First-principles data

formula	symmetry	method	volume scaling exponent of the magnetic moment	inverse volume compressibility [GPa]	expt.
Co5LaSr4O15	C2, no. 5	r2SCAN+U	0.42	144	-
Be2Ru	P63/mmc, no. 194	DFT-r2SCAN	18.1	208	-
ZnMg2Sr8	C2/m, no. 12	DFT-r2SCAN	1.03	15.3	-
tetragonal Mn3Ge	I4/mmm, no. 139	DFT-r2SCAN	1.15	120	Mn3Ge (hexagonal kagome, antiferromagnetic, P63/mmc): bulk modulus 65.9 GPa (single crystal, 300 K, resonant ultrasound spectroscopy)